First-principles data

rocksalt lead(II) sulfide
functional: r2SCAN
remark: without LO-TO splitting
top zone-centre optical mode: 41 cm⁻¹
lab value: highest zone-centre phonon 65.04 cm⁻¹ (300 K, zone-centre TO phonon)

BaHF (barium hydride fluoride) (F-43m)
functional: SevenNet-l3i5 (machine-learned potential)
modulus of rigidity (Hill average): 21.89 GPa
E_VRH: 55.14 GPa
elastic modulus C11: 66.57 GPa
elastic modulus C12: 24.07 GPa
elastic modulus C44: 22.33 GPa
νH: 0.260